DFT results

Formula  Symmetry  Case  Method  Energy of formation [eV/atom]  lab value
Zr2MoCN  P4/nmm  -  DFT-r2SCAN  -1.21  -
orthorhombic CoWSi  Ama2, no. 40  -  DFT-r2SCAN  -0.38  -
rhombohedral Sc2CCl2  R-3m, no. 166  -  r2SCAN+rVV10  -1.88  -
trigonal Hf2Y2Ba3Si16N28  P3m1, no. 156  -  DFT-r2SCAN  -1.42  -
Cu3SbTe4  P-43m  -  DFT-r2SCAN  -0.09  -
triclinic CsMg2RhSb3O12H  P-1, no. 2  -  DFT-r2SCAN  -1.81  -
hexagonal magnesium selenide (MgSe)  P63/mmc, no. 194  -  DFT-r2SCAN  -1.43  MgSe (Fm-3m): formation enthalpy = -293 kJ/mol, or -1.52 eV/atom (powder, tabulated experimental enthalpy)
orthorhombic B3ON2F  P212121, no. 19  -  r2SCAN+rVV10  -1.98  -
monoclinic Ca8As2S5  P21/c, no. 14  -  DFT-r2SCAN  -2.07  -
monoclinic WLuN3  C2/c, no. 15  spin-restricted  DFT-r2SCAN  -1.16  -
trigonal CuNiSr  P-3m1, no. 164  -  DFT-PBEsol  0.09  -
tetragonal Ga2CoZr  I4mm, no. 107  -  DFT-r2SCAN  -0.51  -